Within PBE+D3(BJ), a sheet of monoclinic tin platinum sulfide SnPtS₄ (P2/m, monoclinic) (2 layers thick) is found to have a conduction band minimum below the vacuum level of 4.88 eV.
Within GGA-PBE, the (001) surface plane of NaCl-type SnSe (9.1 Å slab) is found to have a conduction band minimum below the vacuum level of 3.85 eV. In experiments on SnSe (orthorhombic (GeS-type, Pnma)), the electron affinity is 4.03 eV ((100) face, photoemission plus optical absorption).
A (100) film of gallium oxide Ga₂O₃ (thickness of about 12 Å, with substitution of the outermost Ga by In) was studied in GGA-PBEsol, where its conduction band minimum below the vacuum level equals 4.64 eV.
The (110) surface plane of monoclinic LiAsSe₂ (C2/m, monoclinic) (5.4 Å slab) was studied in r²SCAN, where its conduction band minimum below the vacuum level equals 4.77 eV.
Within PBE+D3(BJ), a sheet of monoclinic hafnium zirconium oxide HfZrO₄ (C2/m, monoclinic) (1 ML) is found to have a conduction band minimum below the vacuum level of 3.37 eV.
Within r²SCAN, a (100) film of Al₃P₂As (~8 Å slab cut parallel to {110} of the cubic parent structure, with Sb occupying the outermost As sites) is found to have a conduction band minimum below the vacuum level of 4.29 eV.
Within TPSS, a sheet of orthorhombic BN (Fmm2, orthorhombic) (1 ML) is found to have a conduction band minimum below the vacuum level of 0.98 eV. Measurements on BN (cubic, F-43m) find an electron affinity of -0.3 eV.
The (11-20) surface plane of rhombohedral Pb₂SSe (R3m, rhombohedral) (8.4 Å slab) was studied in GGA-PBEsol, where its conduction band minimum below the vacuum level equals 3.52 eV.
The (11-20) surface plane of trigonal Mg₂STe (P3m1, trigonal) (8.6 Å slab) was studied in DFT-LDA, where its conduction band minimum below the vacuum level equals 3.29 eV.
Within GGA-PBEsol, the (11-20) surface plane of trigonal Zn₄S₃Te (P3m1, trigonal) (7.8 Å slab) is found to have a conduction band minimum below the vacuum level of 3.52 eV.
Within HSEsol, the (010) surface plane of orthorhombic magnesium hafnium oxide MgHf₂O₅ (Cmcm, orthorhombic) (10.3 Å slab) is found to have a conduction band minimum below the vacuum level of 3.30 eV.
A sheet of tetragonal LaOI (P4/nmm, tetragonal) (1 ML) was studied in HSE, where its conduction band minimum below the vacuum level equals 2.42 eV.